First-principles data

Crystal, Space group, System, measured, Method, Theoretical largest energy gap near the Fermi level [eV], Theoretical HOMO-LUMO gap [eV]
ordered W0.5Mo0.5S2, No. 187, "neutral W on the Mo site (WMo), periodic cell with 24 atoms", "undoped W0.5Mo0.5S2 (alloy, P63/mmc): band gap = 1.4 eV (photoluminescence at ambient conditions)", r²SCAN+rVV10, 0.898, 0.898
Ge2SiN4, Pm, -, -, HSE06, 4.213, 4.213
TiSiO4, No. 150, "N atom occupying an O lattice site (NO) (next to 1 Si and 1 Ti), with 4.17% nitrogen", -, PBEsol, 2.650, 0.000
Ga3Al3NP5, No. 8, "neutral Al on the Ga site (AlGa) (next to 2 N and 2 P), periodic cell with 36 atoms", -, HSE06@PBE, 0.848, 0.848
In2GaAlN4, P3m1, -, -, HSE06@PBE, 1.427, 1.427
HfGeO4, No. 65, "In atom occupying a Ge lattice site (InGe), 1 of 4 replaced", -, RPBE, 2.566, 0.000
Pb2ZrTiO6, I4mm, -, -, WC, 2.172, 2.172
ordered Mg0.5Zn0.5O, No. 156, -, "Mg0.5Zn0.5O (alloy): band gap = 4.5 eV (film, metastable solid solution)", PBEsol, 1.375, 1.375
marcasite FeS2, No. 58, biaxially strained by +2% in the (001) plane, -, RPBE, 0.703, 0.703
orthorhombic ZnSb, -, "Ga atom occupying a Zn lattice site (GaZn), with 12.5% gallium", undoped ZnSb (Pbca): band gap = 0.5 eV (298 K), mBJ, 0.311, 0.000
spinel Sn3N4, Fd-3m, -, "band gap = 1.55 eV (γ, spinel)", HSE03, 1.119, 1.119
cubic RbMnF3, -, "neutral vacant Rb site (VRb), periodic cell with 30 atoms", -, PBE, 2.969, 0.000
ordered Ge0.25Si0.75C, No. 156, -, -, PBE0, 3.648, 3.648
SrGa2Se4, No. 66, -, -, PBEsol, 1.713, 1.713
B1 NaF, -, "Hg atom occupying a Na lattice site (HgNa), 1 of 16 replaced", undoped NaF (Fm-3m): band gap = 11.5 eV (approximate value), PBE, 3.153, 0.176
Zn3CS, No. 155, -, -, HSE06@PBE, 2.422, 2.422
GaB3P4, No. 215, -, -, PBEsol0, 1.780, 1.780
kyawthuite (BiSbO4), No. 15, -, -, PBE+D3, 2.560, 2.560
cubic perovskite CsCdF3, -, "neutral vacant F site (VF), periodic cell with 35 atoms", -, LAK, 3.675, 0.000
ordered Sn0.5Ge0.5O2, No. 65, "Al atom occupying a Ge lattice site (AlGe), 1 of 4 replaced", -, PBE, 1.075, 0.000
Sb4S3Te3, -, "Br substituting for S (5-fold site) in a sheet, 1 in 6", -, HSE06, 0.770, 0.000
stannite-type CuZn2InSe4, -, "neutral vacant Se site (VSe), periodic cell with 32 atoms", -, HSE06+D3(BJ)-ATM, 1.722, 1.722
Na7Al3O8, No. 2, -, -, mBJ, 6.102, 6.102
TlBiF4, No. 4, "neutral Tl on the Bi site (TlBi), periodic cell with 24 atoms", -, HSE06@PBE, 3.324, 3.324
BaMg2Bi2, No. 164, biaxially strained by +1.5% in the (0001) plane, -, HSE06, 0.880, 0.880
GeBi2Sb2Te7, No. 156, -, -, HSE06@PBE, 0.428, 0.428
ordered MoSe0.5Te1.5, No. 156, -, -, HSE06, 1.032, 1.032
rosiaite-type PbSb2O6, -, "neutral H interstitial defect (H_{i}), periodic cell with 27 atoms", "PbSb2O6 (P-31m): optical gap = 3.54 eV (taking the edge as indirect, at an unstated temperature, by diffuse reflectance, on a powder)", PBE, 1.755, 0.000
MgCdZn4O6, No. 8, -, -, PBEsol, 0.613, 0.613
willemite-II Si3N4, I-43d, -, Si3N4 (amorphous): band gap = 5.0 eV (approximate value), PBE, 4.054, 4.054
In3Al2GaN6, No. 157, -, -, HSE06@PBE, 1.864, 1.864
YLuTa2O8, No. 5, -, -, PBE0@PBE, 6.707, 6.707